cubic ordered Cd0.5Zn0.5Sc2O4 in F-43m, no. 216 (using the CdZnIn4O8 cell parameters) was studied in hybrid DFT (HSE06), where its calculated minimum direct energy gap equals 4.454 eV.
Within r²SCAN0, rhombohedral ordered In0.6Al0.4As0.2Sb0.8 in R3m, no. 160 (-2% equibiaxial strain in (10-10)) is found to have a calculated minimum direct energy gap of 1.079 eV.
Within hybrid DFT (HSE06), orthorhombic SnPb2SSe2 in Imm2, no. 44 is found to have a calculated minimum direct energy gap of 0.388 eV.
Within HISS, rhombohedral ordered Cd0.5Zn0.5S in R3m, no. 160 (under +3% shear between [0001] and [11-20]) is found to have a calculated minimum direct energy gap of 2.905 eV, a strain energy of 1.353 meV per atom and a shear stress component of 0.650 GPa.
As measured, Zn2MgO3 (alloy, P63mc) has a band gap of 3.99 eV (film, optical transmission). Within hybrid DFT (HSE06), tetragonal Zn2MgO3 in I4/mmm, no. 139 is found to have a calculated minimum direct energy gap of 4.423 eV.
Measurements on unstrained CdGeP2 (I-42d) find a band gap of 1.72 eV. chalcopyrite CdGeP2 in I-42d (-1% uniaxial strain along [001]) was studied in DFT (r2SCAN), where its calculated minimum direct energy gap equals 1.253 eV.
Within DFT (PBEsol), chalcopyrite BeSiN2 in I-42d (-1.5% biaxial strain in the (100) plane) is found to have a calculated minimum direct energy gap of 3.278 eV.
Within hybrid DFT (HSE06), monoclinic ZrAg2KCsS4 in P2, no. 3 (-1.2% equibiaxial strain in (010)) is found to have a calculated minimum direct energy gap of 3.483 eV.
Lu2O2Te in P-3m1 was studied in r²SCAN+D3(BJ), where its calculated minimum direct energy gap equals 0.794 eV.
As measured, Al2Sr3O6 (Pa-3) has a band gap of 6.3 eV. Within DFT (PBEsol), tetragonal Al2Sr3O6 in I4/mmm, no. 139 is found to have a calculated minimum direct energy gap of 2.212 eV.
Within r²SCAN+rVV10, monoclinic PtSBr2 in P2_1/m, no. 11 (-2% equibiaxial strain in (100)) is found to have a calculated minimum direct energy gap of 1.570 eV.
Sb6S3Se2Te4 in Cm (at 1.5 GPa) was studied in r²SCAN+D3(BJ), where its calculated minimum direct energy gap equals 0.390 eV.
orthorhombic Al3BP3As in Pmm2, no. 25 (ε_biax = +1.5% in the (001) plane, all other strains zero) was studied in DD-RSH-CAM, where its calculated minimum direct energy gap equals 1.637 eV.
tetragonal TaAsO5 in P4/nmm, no. 129 (-3.6% [110] uniaxial strain) was studied in hybrid DFT (HSE06), where its calculated minimum direct energy gap equals 6.181 eV, its strain energy equals 8.493 meV per atom and its axial stress under uniaxial loading (tensile positive) equals -5.760 GPa.
Within HSE06+D3(BJ), monoclinic C2H3AgClN in P2_1/m, no. 11 (pressure: 1.5 GPa) is found to have a calculated minimum direct energy gap of 4.399 eV.
orthorhombic SeOF2 in Pca2_1, no. 29 (pressure: 8 GPa) was studied in evGW@r²SCAN, where its calculated minimum direct energy gap equals 6.393 eV.
Within hybrid DFT (HSE06), tetragonal Al2CTe in I-42d, no. 122 is found to have a calculated minimum direct energy gap of 1.407 eV.
Zn2ZrO4 in Imma was studied in mBJ, where its calculated minimum direct energy gap equals 3.849 eV.
monoclinic AlSiTe3 in C2/m, no. 12 (+1.5% equibiaxial strain in (001)) was studied in r²SCAN0, where its calculated minimum direct energy gap equals 2.635 eV.
Within hybrid DFT (HSE06), cubic HgBe3Te4 in P-43m, no. 215 is found to have a calculated minimum direct energy gap of 1.770 eV.
hexagonal Sr3BAsO3 in P6_3/mmc, no. 194 was studied in HSEsol, where its calculated minimum direct energy gap equals 2.828 eV.
Within r²SCAN+D4, AsSeCl in P3m1 (-1.5% biaxial strain in the (0001) plane) is found to have a calculated minimum direct energy gap of 1.505 eV.
Within DFT (r2SCAN), orthorhombic PbHgS in Pmn2_1, no. 31 is found to have a calculated minimum direct energy gap of 1.415 eV.
trigonal ZrTl2F6 in P-3m1, no. 164 (+1% equibiaxial strain in (0001)) was studied in GLLB-SC, where its calculated minimum direct energy gap equals 8.194 eV.